Ba₂MgAl₂As₄ (010) (space group C2/m), 4.0 Å film | r2SCAN | conduction band minimum below the vacuum level: 2.08 eV
Fr₂NiCl₆ (110) (space group Fm3̄m), 3.6 Å film | r2SCAN+rVV10 | E_surf: 0.22 J m⁻²
CdHg2Te3 (space group I-4m2), Ag substituting for Hg, 1 in 10 | r2SCAN+D3(BJ)-ATM | calculated HOMO-LUMO gap: 0.000 eV
Sc₁₀Sb₃Te₃ (space group P6̄2m), Cl dopant on a Te site, 1 in 6 | r2SCAN+SOC | substitution energy E_sub: 0.91 eV
HfAgZn (space group P4/nmm), neutral Ag-on-Hf antisite, 24-atom cell | optPBE-vdW | electronic DOS in a window of about ±0.4 eV centered on the Fermi energy: 0.541 states/eV per atom
rutile SnO₂ | r2SCAN | V/N: 12.1 Å3/atom; vs observed: volume = 11.92 Å³/atom (diffraction)
La₄Ga₂Al (101̄1) (space group R3̄m), 13.3 Å film | HSE06 (remark: doubtful: it includes the strain energy of another functional's geometry) | E_surf: 0.84 J m⁻²
Ti3W2Zn, (110) film, about 9 Å thick, with Hf for the outermost Ti | HSEsol | electronic DOS in a window of about ±0.2 eV centered on the Fermi energy: 0.721 states/eV per atom
NbMo₆ (space group R3̄m) | MACE-MPA-0 (machine-learned potential) | minimum optical phonon frequency ω_min at the Γ point (imaginary modes negative): 162.6 1/cm
Zn2SiO4-V (space group Imma), Nb substituting for Si, 1 in 4 | DD-RSH-CAM | calculated widest gap in the density of states around EF: 3.095 eV | net magnetic moment of the simulation cell (spin only): 1 μ_B | largest local magnetic moment (spin contribution): 0.767 μ_B; vs observed: undoped Zn2SiO4 (willemite, R-3): band gap = 5.4 eV
Cu₂CdSiSe₃Te (010) (space group Cm), 4.1 Å film | PBEsol | ionization potential (IP): 5.41 eV
SrScCuTe₃ (space group P2₁/m), neutral Te-on-Cu antisite, 24-atom cell, from the pure elements | PBEsol | energy of formation: 1.13 eV
α-UO₃ (101̄0) (space group P3̄m1), 19.5 Å film | PBEsol | conduction band minimum below the vacuum level: 5.62 eV
SrRhCoO₆ (space group P312), neutral O monovacancy, 27-atom cell | r2SCAN | average outward movement of the atoms coordinating the defect site: 0.143 angstrom | maximum atomic displacement in the host lattice: 0.299 angstrom
LaBS₃ (100) (space group P2₁/m), 15.1 Å film | HISS | conduction band minimum below the vacuum level: 3.59 eV
La₆GeTe₅ (010) (space group C2/m), 6.7 Å film | MACE-MPA-0 (machine-learned potential) | E_surf: 0.57 J m⁻²